Calculated properties

LuScTi2O7 (C2/c) by HSE (remark: doubtful: it includes the strain energy of another functional's geometry) → energy relative to the C2 order 4.888 meV/atom
Mo2RhPt (P3m1, No. 156) by r²SCAN (remark: doubtful: it includes the strain energy of another functional's geometry) → formation energy 0.04 eV per atom
CoNi2RhAl4 (Imma, No. 74) by PET-OMat-S (machine-learned potential) → bulk modulus 166 GPa
Sr2H3I (P-3m1), +2% uniaxial strain along [1-100], other dimensions held by GGA-PBE (remark: doubtful) → electron effective mass 0.57 electron masses
Cd2SnMgO4 (Pmm2) by GGA-PBE → hole mass (harmonic mean over directions) 2.676 m_e
Al2NP (Pmc21) by PBEsol0 → calculated smallest direct gap 2.172 eV
InSc3O6 (Cm), +2.4% biaxial strain in the (010) plane by GGA-PBE → volume 13.1 Å³ per atom
rutile VO2 (P4_2/mnm, No. 136) by GGA-PBEsol → density of states within about 0.2 eV of the Fermi level 0.481 states/eV per atom, spin polarisation near the Fermi level 91.54 %, largest spin moment on one atom 1.004 μB
PbGeC2 (P3m1, No. 156) by PET-MAD-S 1.6 (machine-learned potential) → formation energy 1.06 eV per atom
zinc-blende AlP by PW91 → bulk modulus 83 GPa; vs experiment: bulk modulus 95 GPa
SrAl2SnO6 (I-42m) by GGA-PBE (remark: doubtful: it includes the strain energy of another functional's geometry) → formation energy -2.43 eV per atom
Na2TiMoO6 (P4/mmm, No. 123) by r²SCAN → formation energy -2.50 eV per atom
CsMnI3 (P6_3/mmc, No. 194), (0001) in-plane biaxial strain of -1.2% by PBE+U → magnetic moment 0.00 μB per atom
Cs2AgSbCl6 double perovskite (Fm-3m, No. 225), (001) in-plane biaxial strain of +1.5% by GGA-PBE → volume 32.7 Å³ per atom; vs experiment: unstrained Cs2AgSbCl6 (Fm-3m): volume 30.32 Å³/atom (213 K, diffraction)
SrHg2CO (P3m1, No. 156) by GGA-PBEsol → density of states within about 0.2 eV of the Fermi level 0.230 states/eV per atom
CsCl-type KBr by GW (G0W0@PBE) → calculated band gap 6.28 eV; vs experiment: KBr (phase not stated): band gap 7.4 eV (single crystal, direct)
NaNbN2 (R-3m, No. 166), +2% [1-100] uniaxial strain by GGA-PBE → energy relative to the unstrained cell 5.237 meV/atom, uniaxial stress, positive in tension 7.050 GPa
K2LaScTe4 (C2/m) by vdW-DF-cx (remark: doubtful: it includes the strain energy of another functional's geometry) → formation energy -1.38 eV per atom
rutile NbO2 by r²SCAN → volume 11.8 Å³ per atom; vs experiment: NbO2 (I41/a): volume 11.68 Å³/atom (diffraction)
CoAg2Cu (Pmm2, No. 25), under 6 GPa pressure by GGA-PBEsol → density of states within about 0.2 eV of the Fermi level 0.916 states/eV per atom, spin polarisation near the Fermi level -66.32 %, largest spin moment on one atom 1.570 μB
ordered CdS0.75Se0.25 (P3m1, No. 156) by GGA-PBE → volume 27.1 Å³ per atom
forsterite (Mg2SiO4), +1.5% [100] uniaxial strain by GGA-PBE → calculated smallest direct gap 4.641 eV; vs experiment: unstrained Mg2SiO4 (forsterite, Pnma): band gap 8.8 eV (298 K, approximate value)
MnFeNi6 (P4/mmm, No. 123) by MS2 (remark: doubtful: it includes the strain energy of another functional's geometry) → formation energy -0.15 eV per atom
MoSeTe, sheet, isotropic in-plane strain of +2.4% by HSEsol → calculated smallest direct gap 1.685 eV
CoCu5 (P4/mmm, No. 123) by r²SCAN → magnetic moment 0.30 μB per atom
TiAs (P63/mmc), -1% uniaxial strain along [1-100] by PET-MAD-S 1.6 (machine-learned potential) → volume 17.2 Å³ per atom
In2GeSiO7 (Cm) by MACE-MPA-0 (machine-learned potential) → bulk modulus 129 GPa
NiZnInP (P3m1, No. 156) by SevenNet-0 (machine-learned potential) → lowest optical phonon at the zone centre (negative if imaginary) 11.17 cm⁻¹
SiO2 (Ima2, No. 46), (001) in-plane biaxial strain of +1.5% by PBE+D3 → energy relative to the unstrained cell 2.526 meV/atom, mean in-plane stress, positive in tension 1.855 GPa
Ni4AgCuSn2 (R-3m, No. 166) by MACE-MPA-0 (machine-learned potential) → volume 14.1 Å³ per atom
CoNiGeSi (Pm, No. 6), (001) in-plane biaxial strain of +1% by DFT-LDA → density of states within about 0.4 eV of the Fermi level 0.386 states/eV per atom, energy relative to the unstrained cell 2.305 meV/atom, mean in-plane stress, positive in tension 2.998 GPa
ordered In0.25Ga0.75N (Cm, No. 8) by GFN1-xTB (tight binding) → volume 13.9 Å³ per atom